Q: What does DFT (r2SCAN) give for BaAl2Te4 (P4/nbm)?
A: The r2SCAN-calculated ε_inf is 6.19.

Q: What does DFT (r2SCAN) give for CsBr2Cl (Pmn21)?
A: The r2SCAN-calculated ε_inf is 3.28.

Q: What does DFT (r2SCAN) give for K2HfSe3 (C2/m)?
A: The r2SCAN-calculated ε_inf is 5.41.

Task: estimate the DFT (r2SCAN) result for TlLaCd2Se4 (P-3m1).
Answer: r2SCAN-calculated ε_inf 7.19

Q: What does DFT (r2SCAN) give for NaNbN2 (Pna21)?
A: The r2SCAN-calculated ε_inf is 6.01.

Q: What does DFT (r2SCAN) give for orthorhombic SnSe (Pnma)?
A: The r2SCAN-calculated ε_inf is 18.97.
Measurements on it find an electronic permittivity of 16 (single crystal, along c, 295 K, far-infrared reflectance).

Task: estimate the DFT (r2SCAN) result for NaBrF4 (I4/mcm).
Answer: r2SCAN-calculated ε_inf 2.49

Q: What does DFT (r2SCAN) give for LiLuZnN2 (P3m1)?
A: The r2SCAN-calculated ε_inf is 6.92.

Task: estimate the DFT (r2SCAN) result for BaCaZr2O6 (Imm2).
Answer: r2SCAN-calculated ε_inf 4.39

Task: estimate the DFT (r2SCAN) result for tetragonal Sr2MgMoO6.
Answer: r2SCAN-calculated ε_inf 4.36

Q: What does DFT (r2SCAN) give for K2CuSb (Cmcm)?
A: The r2SCAN-calculated ε_inf is 6.26.

Q: What does DFT (r2SCAN) give for ThOCl2 (P21/m)?
A: The r2SCAN-calculated ε_inf is 3.99.

Q: What does DFT (r2SCAN) give for Ga2SnBr4 (C2/m)?
A: The r2SCAN-calculated ε_inf is 6.73.

Task: estimate the DFT (r2SCAN) result for CsNb2O5F (Cc).
Answer: r2SCAN-calculated ε_inf 4.17

Task: estimate the DFT (r2SCAN) result for CaAl2P2 (P63/mmc).
Answer: r2SCAN-calculated ε_inf 9.13

Q: What does DFT (r2SCAN) give for SrPb(CO3)2 (Pm)?
A: The r2SCAN-calculated ε_inf is 3.18.

Task: estimate the DFT (r2SCAN) result for Ca2SnGeTe4 (Cm).
Answer: r2SCAN-calculated ε_inf 14.03

Q: What does DFT (r2SCAN) give for wurtzite ZnO?
A: The r2SCAN-calculated ε_inf is 4.37.
In experiments on it, the electronic permittivity is 3.75 (wurtzite).

Q: What does DFT (r2SCAN) give for gamma-Mg2GeO4?
A: The r2SCAN-calculated ε_inf is 3.16.

Task: estimate the DFT (r2SCAN) result for LiNO3 (R-3c).
Answer: r2SCAN-calculated ε_inf 2.60

Q: What does DFT (r2SCAN) give for NaSn2Cl5 (I4/mcm)?
A: The r2SCAN-calculated ε_inf is 4.26.

Q: What does DFT (r2SCAN) give for YZnPO (R-3m)?
A: The r2SCAN-calculated ε_inf is 7.64.

Task: estimate the DFT (r2SCAN) result for alpha-TiNBr.
Answer: r2SCAN-calculated ε_inf 8.00

Q: What does DFT (r2SCAN) give for Tl2MoO4 (C2)?
A: The r2SCAN-calculated ε_inf is 4.26.

Task: estimate the DFT (r2SCAN) result for tetragonal YOCl.
Answer: r2SCAN-calculated ε_inf 3.97

Task: estimate the DFT (r2SCAN) result for SiN (Cmc21).
Answer: r2SCAN-calculated ε_inf 4.68

Task: estimate the DFT (r2SCAN) result for TlIn3Br4 (Amm2).
Answer: r2SCAN-calculated ε_inf 6.63

Q: What does DFT (r2SCAN) give for SrMg2N2 (P-3m1)?
A: The r2SCAN-calculated ε_inf is 5.34.

Task: estimate the DFT (r2SCAN) result for CaCd2As2 (P-3m1).
Answer: r2SCAN-calculated ε_inf 11.63

Task: estimate the DFT (r2SCAN) result for CaBr2O4 (C2/m).
Answer: r2SCAN-calculated ε_inf 4.11

Task: estimate the DFT (r2SCAN) result for NaHTe (P21/m).
Answer: r2SCAN-calculated ε_inf 4.12

Task: estimate the DFT (r2SCAN) result for NaLiY2O4 (C2).
Answer: r2SCAN-calculated ε_inf 3.50